1. CoPtNi, (001) thin film, t_film ≈ 13 Å, surface ∥ parent {0001}_hex, Au replacing the outermost Pt: PBE work function 5.05 eV
2. SnGe in F-43m: LDA average volume per atom 27.3 Å3/atom
3. tetragonal AlCu in No. 123, neutral point defect Vac_Cu, 32-atom simulation cell, Al-rich chemical potentials: PBE defect formation enthalpy ΔHf -0.12 eV
4. arsenolamprite (As), neutral point defect As_i, 24 atoms per supercell: r2SCAN electronic density of states near the Fermi level (within about 0.4 eV) 0.237 states/eV per atom
5. Zr3Ga2 in P4/mbm, (100) surface, 10.9 Å film: PBEsol mean nearest-neighbour distance 2.711 Å, distance between the top and bottom atomic planes of the slab 9.505 Å, min. internuclear distance 2.578 Å
6. rhombohedral Ga2NP in No. 160, (11-20) facet, film 7.0 angstroms in thickness: SevenNet-l3i5 (machine-learned potential) surface energy σ 0.35 J m⁻²
7. rhombohedral RuAl in No. 166, neutral point defect Ru_Al, +1% biaxial (111) strain, 32-atom supercell, Ru-rich conditions: PBEsol defect formation enthalpy ΔHf 1.10 eV
8. monoclinic Al4BAs5 in No. 8, point defect Ti_Al (site 3 of 4), 1/12 substitution: PBEsol (remark: doubtful: the moment doesn't fit the electron count, so bands are partly filled on this k-mesh) total spin magnetic moment of the cell 0.875 μB, maximum atom-resolved spin moment 0.599 μB
9. VRuO4 in P21/c, (010) surface, 7.1 Å film: PBE work function 5.17 eV
10. W3MoSe8 in Pmm2, neutral W vacancy (site 2 of 3), 24-atom cell, from the pure elements: PBE+D3(BJ) defect formation enthalpy ΔHf 4.86 eV
11. hexagonal Sc6FeSb2 in No. 189: PBEsol lattice parameter a 7.564 Å, cell parameter along the c axis 3.837 Å; vs observed: a = 7.587, c = 3.937 Å (diffraction)
12. α-cristobalite GeO2: HSE06@PBE calculated largest energy gap near the Fermi level 4.911 eV, calculated energy separation between the highest filled and lowest empty states 4.911 eV; vs observed: GeO2 (rutile, P42/mnm): band gap = 4.6 eV (single crystal, spectroscopic ellipsometry)
13. rhombohedral LiYS2 in No. 166, neutral point defect Vac_Li, 28 atoms per supercell: PBE average displacement of first-nearest-neighbor atoms away from the defect site 0.073 Å, displacement d_max of the most displaced host atom 0.084 Å
14. rhombohedral Zn5SeTe4 in No. 160, (11-20) facet, film 6.4 angstroms in thickness: SevenNet-0 (machine-learned potential) surface energy σ 0.23 J m⁻²
15. tetragonal YMnSi in No. 129: SevenNet-l3i5 (machine-learned potential) average volume per atom 18.4 Å3/atom
16. tetragonal Ba2Sr4PbSnO2 in No. 115: PBE+D3 ΔEf -1.48 eV atom⁻¹